With HSEsol, we obtain for HfZrSn (space group No. 129) a V/N of 22.1 Å³ per atom.

Calculations on Ni2CuAl (space group No. 139) (under biaxial strain of +1% in the (001) plane, other dimensions fixed) with PBEsol yield a lowest zone-center optical phonon frequency (negative if imaginary) of 189.4 cm^-1.

With HSE06, we obtain for In2HfBr6 (space group No. 12) (remark: doubtful: it includes the strain energy of another functional's geometry) a formation enthalpy of -1.28 eV per atom.

With r2SCAN, we obtain for Sr2CdO3 (space group I4/mmm) a formation enthalpy of -2.38 eV per atom.

With r2SCAN, we obtain for scheelite-type HfGeO4 ([100] axis strained uniaxially by -1.2%) (remark: without LO-TO splitting) a highest Γ-point phonon frequency of 808 cm^-1.

With r2SCAN, we obtain for NbSi (space group No. 198) a ρ_calc of 6.262 g/cc, an average nearest-neighbor distance of 2.556 angstrom, a cell length a of 5.044 angstrom and an average of the 13 shortest interatomic distances from the Si site of 2.895 angstrom.

With TM, we obtain for L12 MnNi3 (space group Pm-3m) (+0.8% biaxial strain in the (001) plane) a V/N of 11.0 Å³ per atom. Experiment gives unstrained MnNi3 (Pm-3m) a volume of 11.60 Å³/atom (diffraction).

Calculations on Ba2YAg5S6 (space group No. 12) (under biaxial strain of +1% in the (010) plane, other dimensions fixed) with PBEsol yield a computed minimum vertical band gap of 1.361 eV.

With HSE06, we obtain for Hf2ZnGa5 (space group No. 65) a N(E) within ~0.2 eV of EF of 0.326 states/eV per atom.

With MACE-MPA-0 (machine-learned potential), we obtain for Hf3Rh6Zn2Ga (space group No. 71) a lowest zone-center optical phonon frequency (negative if imaginary) of 76.15 cm^-1.

Calculations on TaMo3 (space group No. 71) (shear strain of +3% between the [010] and [001] directions) with MACE-MPA-0 (machine-learned potential) yield a strain energy Es of 7.716 meV/atom and a τ of 5.015 GPa.

Calculations on BeZn4SSe4 (space group No. 160) with PBEsol yield a V/N of 20.6 Å³ per atom.

Calculations on RuAl2 (space group No. 139) ([001] axis strained uniaxially by +1.5%) with AM05+SOC (remark: without LO-TO splitting) yield a highest Γ-point phonon frequency of 444 cm^-1.

Calculations on Y3Lu3Ru4In2 (space group No. 139) with PET-MAD-S 1.6 (machine-learned potential) yield a VRH shear modulus G of 46.08 GPa, an isotropic Young's modulus in the Voigt–Reuss–Hill (VRH) scheme of 117.9 GPa, a frequency of the highest optical mode at Γ in the computed cell of 197.4 cm^-1, a mixing energy relative to Y3Ru2In and Lu3Ru2In in the P4/mmm structure of 8.817 meV/atom, a Poisson's ratio (Hill) of 0.279 and a longitudinal sound speed in the polycrystalline material of 4.001 km/s.

With r2SCAN, we obtain for Na2Pb2S3 (space group No. 12) (remark: without LO-TO splitting) a highest Γ-point phonon frequency of 260 cm^-1.

Calculations on Y2Rh3Al (space group No. 166) with PBEsol yield an in-plane ρλ product of 21.54 10⁻¹⁶ Ω m², a c-axis resistivity scaling figure of merit (ρ0λ) of 10.46 10⁻¹⁶ Ω m², a Poisson's ratio (Hill) of 0.335, a longitudinal sound speed in the polycrystalline material of 5.097 km/s, a transverse acoustic velocity vT in polycrystalline form of 2.539 km/s and an elastic-constant Debye temperature TD of 327.5 K.

With r2SCAN, we obtain for Ca2LaTaSe6 (space group R-3) (remark: doubtful) an electron effective mass m* of 0.50 m_0.

Calculations on MnNi7 (space group No. 225) (under biaxial strain of -2.25% in the (001) plane) with TM yield a computed E_gap of 0.00 eV.

With r2SCAN, we obtain for β′-MoO3 (space group P21/c) (-1% biaxial strain in the (001) plane) a low-frequency dielectric constant of 66.8. Measurements on unstrained MoO3 (phase not stated) find a static permittivity of 12 (77 K, at 10 kHz).

Calculations on Ca2InSbO6 (space group No. 12) (under biaxial strain of +1.6% in the (100) plane, other dimensions fixed) with r2SCAN (remark: without LO-TO splitting) yield a highest Γ-point phonon frequency of 709 cm^-1.

With HSE06, we obtain for AgCuAl2Se4 (space group No. 121) a V/N of 23.2 Å³ per atom.

Calculations on RePd2PtO6 (space group No. 65) with PBEsol+SOC yield a computed E_gap of 0.00 eV.

With PBEsol, we obtain for Y2Ag2TeSe3 (space group No. 8) (remark: doubtful) a low-frequency dielectric constant of 19.0.

Calculations on SnGe3C2 (space group No. 156) (under biaxial strain of +1.6% in the (0001) plane, other dimensions fixed) with PBEsol (remark: without LO-TO splitting) yield a highest Γ-point phonon frequency of 631 cm^-1.